Calculated properties

compound  space group  system  expt.  functional  result
MoAlB MAB phase  #63  -  shear modulus 151.2 GPa (layered orthorhombic MoAlB, ceramic, 300 K, resonant ultrasound spectroscopy), Young's modulus 372.9 GPa (layered orthorhombic MoAlB, ceramic, 300 K, resonant ultrasound spectroscopy), Debye temperature 675.7 K (layered orthorhombic MoAlB, ceramic, calorimetric, relaxation calorimetry)  PET-OMAD-S (machine-learned potential)  Voigt–Reuss–Hill shear modulus 141.4 GPa; polycrystalline Young's modulus (Hill) 343.3 GPa; νH 0.214; polycrystalline longitudinal sound velocity 7.758 km s⁻¹; transverse wave speed cT in a polycrystalline solid 4.679 km s⁻¹; elastic Debye temperature θD 683.1 K
berndtite (SnS2)  #164  -  -  PBE+D3(BJ)  Voigt–Reuss–Hill shear modulus 23.11 GPa; polycrystalline Young's modulus (Hill) 57.02 GPa; elastic stiffness coefficient c11 126.0 GPa; elastic stiffness coefficient c12 32.83 GPa; elastic stiffness coefficient c13 13.90 GPa
Al2CGe  #194  -  -  r2SCAN  Voigt–Reuss–Hill shear modulus 74.86 GPa; polycrystalline Young's modulus (Hill) 188.4 GPa; elastic stiffness coefficient c11 292.6 GPa; elastic stiffness coefficient c12 95.54 GPa; elastic stiffness coefficient c13 15.79 GPa; elastic stiffness coefficient c33 331.7 GPa
rock-salt CaTe  -  (001) in-plane biaxial strain of +1%  -  PBEsol  Voigt–Reuss–Hill shear modulus 24.64 GPa; polycrystalline Young's modulus (Hill) 60.73 GPa; strain energy Es 1.909 meV atom⁻¹; average in-plane normal stress (+ tensile, − compressive) 0.977 GPa; νH 0.233
HgZnSe2  #156  -  -  PBEsol  Voigt–Reuss–Hill shear modulus 18.91 GPa; polycrystalline Young's modulus (Hill) 50.97 GPa; elastic stiffness coefficient c11 77.35 GPa; elastic stiffness coefficient c12 43.79 GPa; elastic stiffness coefficient c13 38.92 GPa; elastic stiffness coefficient c33 106.6 GPa
In2PAs  #115  -  -  PET-OMAD-S (machine-learned potential)  Voigt–Reuss–Hill shear modulus 27.95 GPa; polycrystalline Young's modulus (Hill) 72.44 GPa; elastic stiffness coefficient c11 103.5 GPa; elastic stiffness coefficient c12 26.62 GPa; elastic stiffness coefficient c13 47.06 GPa; elastic stiffness coefficient c33 83.21 GPa
SrMg3O4  Pm-3m  -  -  rigid-ion Morse (force field)  Voigt–Reuss–Hill shear modulus 69.73 GPa; polycrystalline Young's modulus (Hill) 174.7 GPa; νH 0.253; polycrystalline longitudinal sound velocity 7.358 km s⁻¹; transverse wave speed cT in a polycrystalline solid 4.233 km s⁻¹; elastic Debye temperature θD 611.7 K
CsI  #225  -  CsI (Pm-3m): shear modulus 7.2 GPa, Young's modulus 18 GPa  LDA  Voigt–Reuss–Hill shear modulus 5.16 GPa; polycrystalline Young's modulus (Hill) 13.71 GPa; elastic stiffness coefficient c11 34.37 GPa; elastic stiffness coefficient c12 2.78 GPa; elastic stiffness coefficient c44 1.86 GPa
zinc-blende GaSb  -  -  shear modulus 34 GPa (polycrystal, 298 K), Young's modulus 76 GPa (sphalerite), C11 88.3 GPa, C12 40.37 GPa (zincblende, single crystal, 298 K), C44 43.16 GPa (298 K, ultrasonic wave velocities), Poisson's ratio 0.3 (sphalerite)  PET-OMAD-S (machine-learned potential)  Voigt–Reuss–Hill shear modulus 25.92 GPa; polycrystalline Young's modulus (Hill) 65.89 GPa; elastic stiffness coefficient c11 70.53 GPa; elastic stiffness coefficient c12 36.63 GPa; elastic stiffness coefficient c44 34.46 GPa; νH 0.271
zinc-blende SiC  -  at 4 GPa  SiC (F-43m) at ambient pressure: Young's modulus 450 GPa (polycrystal, CVD, average of commercial grades), C11 395 GPa; SiC (cubic, F-43m) at ambient pressure: C44 256 GPa; SiC (zinc blende (3C, beta), F-43m) at ambient pressure: shear modulus 192 GPa (quoted earlier experiment); SiC (β, F-43m) at ambient pressure: C12 142 GPa (single crystal, 298 K)  PBEsol  Voigt–Reuss–Hill shear modulus 190.4 GPa; polycrystalline Young's modulus (Hill) 450.7 GPa; elastic stiffness coefficient c11 405.9 GPa; elastic stiffness coefficient c12 153.1 GPa; elastic stiffness coefficient c44 250.6 GPa
Rb4I3F  #221  -  -  PET-OMAD-S (machine-learned potential)  Voigt–Reuss–Hill shear modulus 6.41 GPa; polycrystalline Young's modulus (Hill) 16.35 GPa; max. Γ phonon freq. (computed cell) 97.76 cm-1; νH 0.276; polycrystalline longitudinal sound velocity 2.438 km s⁻¹; transverse wave speed cT in a polycrystalline solid 1.357 km s⁻¹
YHg  #221  -  -  PBEsol  Voigt–Reuss–Hill shear modulus 29.80 GPa; polycrystalline Young's modulus (Hill) 78.91 GPa; elastic stiffness coefficient c11 99.94 GPa; elastic stiffness coefficient c12 61.97 GPa; elastic stiffness coefficient c44 40.33 GPa; max. Γ phonon freq. (computed cell) 140.1 cm-1
TiSiSe  #129  -  -  PBEsol  Voigt–Reuss–Hill shear modulus 92.41 GPa; polycrystalline Young's modulus (Hill) 222.6 GPa; elastic stiffness coefficient c11 250.4 GPa; elastic stiffness coefficient c12 85.54 GPa; elastic stiffness coefficient c13 73.03 GPa; elastic stiffness coefficient c33 181.3 GPa
scheelite CaWO4  -  -  shear modulus 37.4 GPa (scheelite, single crystal, 298 K, isotropic average), Young's modulus 96 GPa, C11 150.6 GPa (4.2 K, ultrasound velocities), C12 62.6 GPa (tetragonal, single crystal, 298 K), C13 50.4 GPa (single crystal, 293 K), C33 130.18 GPa (single crystal)  PET-OMAD-S (machine-learned potential)  Voigt–Reuss–Hill shear modulus 28.32 GPa; polycrystalline Young's modulus (Hill) 76.15 GPa; elastic stiffness coefficient c11 142.2 GPa; elastic stiffness coefficient c12 69.52 GPa; elastic stiffness coefficient c13 47.09 GPa; elastic stiffness coefficient c33 127.9 GPa
delafossite AgInO2  R-3m  +1% biaxial strain in the (0001) plane  -  PBEsol  Voigt–Reuss–Hill shear modulus 31.51 GPa; polycrystalline Young's modulus (Hill) 86.84 GPa; elastic stiffness coefficient c11 164.4 GPa; elastic stiffness coefficient c12 68.30 GPa; elastic stiffness coefficient c13 86.99 GPa
Sr3CaO4  #221  -  -  PBEsol  Voigt–Reuss–Hill shear modulus 63.42 GPa; polycrystalline Young's modulus (Hill) 156.5 GPa; max. Γ phonon freq. (computed cell) 338.0 cm-1; enthalpy of mixing ΔH_mix from the Fm-3m end members SrO and CaO 34.89 meV atom⁻¹; νH 0.234; polycrystalline longitudinal sound velocity 6.228 km s⁻¹